Computed values

Compound  Symmetry  Case  Theory  Remark  Result  expt.
HfW2Be2C4  R-3m  no spin  DFT-HSE06  -  computed VBM–CBM gap 0.0 eV  -
MnO2  Pbcn  -  DFT-HSE06  -  computed direct gap Eg^dir 2.54 eV; D_calc 5.35 g/cm3; E_hull (compound itself excluded from the hull) 26 meV atom⁻¹  MnO2 (P42/mnm): band gap = 0.26 eV (powder); MnO2 (pyrolusite, P42/mnm): density = 5.026 g/cm³ (specific gravity)
B2CN  Pmma  -  DFT-r2SCAN  -  formation enthalpy -0.5 eV/atom  -
AgI (silver monoiodide)  P3₂21  -  r²SCAN+D4  -  modulus of rigidity 8 GPa; Young's modulus (Y) 20 GPa  AgI (wurtzite, P63mc): shear modulus = 4.39 GPa (298 K, Hill average of measured single-crystal constants, ultrasonic pulse); AgI (β, P63mc): Young's modulus = 12 GPa
Zn₃As₂ (trizinc diarsenide)  Pnn2  -  r²SCANh  -  formation enthalpy -0.2 eV/atom  Zn3As2 (phase not stated): formation enthalpy = -133.89 kJ/mol (single crystal, 298.15 K)
LiNiRhSb  P4/nmm  -  DFT-r2SCAN  -  charge-current spin polarization Pj (majority spin positive) 0.00 %; minimum plasma energy ħω_p over all directions 3.00 eV; max. eigenvalue of the ωp tensor 4.76 eV; resistivity–mean free path product 13.2 10⁻¹⁶ Ω m²; best-axis resistivity scaling figure of merit ρ0 × λ 11.6 10⁻¹⁶ Ω m²; resistivity × electron MFP, worst axis 18.1 10⁻¹⁶ Ω m²  -
Ti₂O₆Te  P2₁/c  -  r²SCAN+rVV10  -  formation enthalpy -2.6 eV/atom  -
barium tungsten oxide-II  -  temperature: 300  r²SCAN+U  -  κL along c at room temperature (r2SCAN+U, phonon BTE) 1.24 W/mK  BaWO4 (I41/a): thermal conductivity = 2.26 W/(m K) (along c, at 323 K, by the laser flash method, on a single crystal)
Sn₁₇Ge₂  P1  -  DFT-r2SCAN  -  D_calc 5.59 g/cm3; E_hull (compound itself excluded from the hull) 146 meV atom⁻¹; cohesion energy 3.14 eV/atom; DOS(EF) 0.21 per eV per atom  -
Be₂Co₂B  P3̄m1  -  DFT-PBEsol  -  D_calc 5.37 g/cm3; E_hull (compound itself excluded from the hull) 401 meV atom⁻¹; DOS(EF) 0.42 per eV per atom  -
(100) BeZn₂Te₃ surface  Imm2  -  DFT-r2SCAN  -  γ_surf 0.3 J m⁻²  -
MoB2S4  R3m  temperature: 300  Boltzmann equation in r²SCAN+rVV10  -  mean relative phonon linewidth at room temperature (dispersion-corrected r2SCAN) 0.2 %; fraction of the phonon thermal conductivity carried by interband tunneling at room temperature (r2SCAN BTE) 0.00 %  -
TaCoSi  F-43m  temperature: 300  Boltzmann equation in r²SCAN  -  average lattice thermal conductivity at room temperature (r2SCAN) 33.3 W/mK; 300 K lattice thermal conductivity (LTC) in the lowest-κ direction from r2SCAN Boltzmann transport calculations 33.31 W/mK; max/min LTC anisotropy at room temperature (DFT-r2SCAN + BTE) 1.00; ⟨Γ/ω⟩ (phonon BTE, r2SCAN, 300 K) 0.37 %; fraction of the phonon thermal conductivity carried by interband tunneling at room temperature (r2SCAN BTE) 0.14 %  -
InSI (indium thioiodide)  R3m  -  r²SCAN+rVV10  -  formation enthalpy -0.7 eV/atom  -
Ca₃MgC₄O₁₂  P2₁  -  DFT-r2SCAN  -  D_calc 2.74 g/cm3; cohesion energy 5.97 eV/atom  -
AlGaTeO₆  P4₂nm  -  DFT-HSE06  -  formation enthalpy -1.9 eV/atom  -
Mn2Sb2S5  C2/m  -  r²SCAN+rVV10  -  volume per atom 22 A^3/atom  -
B-type dysprosium pyrosilicate  -  -  DFT-r2SCAN  -  volume per atom 12 A^3/atom  volume = 12.03 Å³/atom (293 K, diffraction)
Cu2SiTe3  Pnma  (102) surface  DFT-r2SCAN  -  γ_surf 0.3 J m⁻²  -
Ba₂Te₇O₁₆  P1  -  DFT-HSE06  -  computed VBM–CBM gap 3.3 eV  -
rutile-type iron dioxide  -  -  DFT-r2SCAN  -  K0 139 GPa  -
CdSb2I2  R-3m  temperature: 900, bands: hse06, carriers: electrons, doping: 19  strained cells' levels (r²SCAN, without spin-orbit coupling)  -  deformation potential constant E1 for electrons 1.4 eV  -
Sr2RhCd  Fm-3m  -  r²SCAN, for the best-conducting or the mean polarisation  above a zero of ε1 at 4.10 eV that is too damped to count  lowest plasmon energy (best-conducting or mean polarization) 8.67 eV  -
Sn₅BaRb₁₂I₁₂  P3m1  -  DFT-r2SCAN  -  formation enthalpy -1.4 eV/atom  -